Calculated properties

Q: What does PET-OMat-S (machine-learned potential) give for rhombohedral Mg3Zn8Al in No. 160?
A: The stiffness matrix element C44 is 11.89 GPa and the Poisson's ratio ν_H in the Hill approximation is 0.386.

Q: What does PET-OMat-S (machine-learned potential) give for tetragonal Hf5MoSi4 in No. 83?
A: The stiffness matrix element C44 is 124.2 GPa, the Poisson's ratio ν_H in the Hill approximation is 0.224, the polycrystalline longitudinal sound velocity is 5.338 km/s, the isotropic aggregate V_S is 3.184 km/s and the Debye temperature (elastic) is 404.9 K.

Q: What does EAM (force field) give for hexagonal CoCu2 in No. 187?
A: The stiffness matrix element C44 is 41.14 GPa, the Poisson's ratio ν_H in the Hill approximation is 0.325, the polycrystalline longitudinal sound velocity is 4.902 km/s, the isotropic aggregate V_S is 2.495 km/s and the Debye temperature (elastic) is 367.0 K.

Q: What does MACE-MPA-0 (machine-learned potential) give for CoPt8 in I4/mmm?
A: The stiffness matrix element C44 is 95.02 GPa, the Poisson's ratio ν_H in the Hill approximation is 0.373, the polycrystalline longitudinal sound velocity is 4.225 km/s, the isotropic aggregate V_S is 1.903 km/s and the Debye temperature (elastic) is 257.6 K.

Task: estimate the PET-OMat-S+D3(BJ) (machine-learned potential) result for trigonal Cd3Hg3SeTe5 in No. 156.
Answer: stiffness matrix element C44 10.24 GPa and Poisson's ratio ν_H in the Hill approximation 0.367

Q: What does MACE-MPA-0 (machine-learned potential) give for tetragonal Ca2PtAu in No. 123?
A: The stiffness matrix element C44 is 29.24 GPa, the Poisson's ratio ν_H in the Hill approximation is 0.309, the polycrystalline longitudinal sound velocity is 3.197 km/s, the isotropic aggregate V_S is 1.680 km/s and the Debye temperature (elastic) is 197.8 K.

Q: What does SevenNet-0 (machine-learned potential) give for tetragonal Pt4Cu3Sn in No. 139?
A: The stiffness matrix element C44 is 61.66 GPa, the Poisson's ratio ν_H in the Hill approximation is 0.390, the polycrystalline longitudinal sound velocity is 4.090 km/s, the isotropic aggregate V_S is 1.739 km/s and the Debye temperature (elastic) is 238.0 K.

Task: estimate the PBEsol result for rhombohedral LaYO3 (lanthanum yttrium oxide) in No. 148.
Answer: stiffness matrix element C44 47.07 GPa, Poisson's ratio ν_H in the Hill approximation 0.329, polycrystalline longitudinal sound velocity 5.683 km/s, isotropic aggregate V_S 2.866 km/s and Debye temperature (elastic) 382.5 K

Task: estimate the MACE-MPA-0+D3(BJ) (machine-learned potential) result for rhombohedral ordered Mg0.4Zn0.6Se0.4Te0.6 in No. 160.
Answer: stiffness matrix element C44 14.93 GPa, Poisson's ratio ν_H in the Hill approximation 0.340, polycrystalline longitudinal sound velocity 3.932 km/s, isotropic aggregate V_S 1.936 km/s and Debye temperature (elastic) 213.7 K

Q: What does PET-OMAD-S (machine-learned potential) give for tetragonal TaRu3Ge2 in No. 123?
A: The stiffness matrix element C44 is 84.72 GPa, the Poisson's ratio ν_H in the Hill approximation is 0.331, the polycrystalline longitudinal sound velocity is 5.385 km/s, the isotropic aggregate V_S is 2.705 km/s and the Debye temperature (elastic) is 374.2 K.

Task: estimate the PBEsol result for trigonal RbAu3Se2 in No. 164.
Answer: stiffness matrix element C44 11.43 GPa, Poisson's ratio ν_H in the Hill approximation 0.300, polycrystalline longitudinal sound velocity 1.750 km/s, isotropic aggregate V_S 0.935 km/s and Debye temperature (elastic) 102.4 K

Q: What does PET-MAD-S 1.6 (machine-learned potential) give for EuGe2-type barium disilicide?
A: The stiffness matrix element C44 is 50.39 GPa, the Poisson's ratio ν_H in the Hill approximation is 0.212, the polycrystalline longitudinal sound velocity is 4.776 km/s, the isotropic aggregate V_S is 2.886 km/s and the Debye temperature (elastic) is 323.3 K.
When BaSi2 (Pnma) is measured, the longitudinal speed of sound is 4.1 km/s (measured sound velocity) and the Debye temperature is 260 K.

Q: What does PBEsol give for tetragonal LiYS2 in No. 141?
A: The stiffness matrix element C44 is 31.48 GPa, the Poisson's ratio ν_H in the Hill approximation is 0.233, the polycrystalline longitudinal sound velocity is 5.753 km/s, the isotropic aggregate V_S is 3.394 km/s and the Debye temperature (elastic) is 413.8 K.

Q: What does MACE-MPA-0 (machine-learned potential) give for Sr3TiAl2O9 in P-3m1?
A: The stiffness matrix element C44 is 78.52 GPa, the Poisson's ratio ν_H in the Hill approximation is 0.290, the polycrystalline longitudinal sound velocity is 7.336 km/s, the isotropic aggregate V_S is 3.991 km/s and the Debye temperature (elastic) is 584.6 K.

Task: estimate the PET-OMat-S+D3(BJ) (machine-learned potential) result for rhombohedral ordered Hg0.2Zn0.8Se0.2Te0.8 in No. 160.
Answer: stiffness matrix element C44 17.61 GPa, Poisson's ratio ν_H in the Hill approximation 0.318, polycrystalline longitudinal sound velocity 3.443 km/s, isotropic aggregate V_S 1.777 km/s and Debye temperature (elastic) 194.2 K

Q: What does PBEsol give for BaRhBiO6 in P312?
A: The stiffness matrix element C44 is 30.80 GPa, the largest local magnetic moment (spin contribution) is 0.904 μ_B, the Poisson's ratio ν_H in the Hill approximation is 0.338, the polycrystalline longitudinal sound velocity is 4.418 km/s, the isotropic aggregate V_S is 2.186 km/s and the Debye temperature (elastic) is 289.7 K.

Q: What does r2SCAN give for tetragonal barium tungstate?
A: The stiffness matrix element C44 is 28.37 GPa, the Poisson's ratio ν_H in the Hill approximation is 0.318, the polycrystalline longitudinal sound velocity is 3.942 km/s, the isotropic aggregate V_S is 2.035 km/s and the Debye temperature (elastic) is 264.6 K.

Task: estimate the MEAM (force field) result for VNi in P4/nmm.
Answer: stiffness matrix element C44 105.9 GPa and Poisson's ratio ν_H in the Hill approximation 0.331

Task: estimate the MACE-MPA-0 (machine-learned potential) result for Ta6VC7 in R-3m.
Answer: stiffness matrix element C44 233.1 GPa and Poisson's ratio ν_H in the Hill approximation 0.257

Task: estimate the PET-MAD-S 1.6 (machine-learned potential) result for tetragonal HfGaAl in No. 129.
Answer: stiffness matrix element C44 37.15 GPa, Poisson's ratio ν_H in the Hill approximation 0.281, polycrystalline longitudinal sound velocity 4.702 km/s, isotropic aggregate V_S 2.593 km/s and Debye temperature (elastic) 332.1 K

Q: What does PET-MAD-S 1.6 (machine-learned potential) give for hexagonal Pd3Ga in No. 194?
A: The stiffness matrix element C44 is 4.03 GPa and the Poisson's ratio ν_H in the Hill approximation is 0.447.

Q: What does rVV10 give for hexagonal ordered In0.5Ga0.5Se0.5Te0.5 in No. 186?
A: The stiffness matrix element C44 is 7.55 GPa and the Poisson's ratio ν_H in the Hill approximation is 0.285.

Q: What does PET-OMat-S (machine-learned potential) give for Co3Zn in P4/mmm?
A: The stiffness matrix element C44 is 120.0 GPa, the Poisson's ratio ν_H in the Hill approximation is 0.306, the polycrystalline longitudinal sound velocity is 5.353 km/s, the isotropic aggregate V_S is 2.828 km/s and the Debye temperature (elastic) is 417.2 K.

Q: What does SevenNet-0 (machine-learned potential) give for hexagonal CaPt3Ga2 in No. 191?
A: The stiffness matrix element C44 is 33.96 GPa, the Poisson's ratio ν_H in the Hill approximation is 0.390, the polycrystalline longitudinal sound velocity is 4.072 km/s, the isotropic aggregate V_S is 1.729 km/s and the Debye temperature (elastic) is 220.4 K.